Computed values

Hf2Ta5C7 [I4/mmm], +3% uniaxial strain along [110]
functional: SevenNet-0 (machine-learned potential)
volume: 11.8 Å³ per atom

rhombohedral lanthanum ferrite, under 4 GPa pressure
functional: PBEsol
volume: 11.5 Å³ per atom
experiment: LaFeO3 (Pnma) at ambient pressure: volume 12.10 Å³/atom (50 K, diffraction)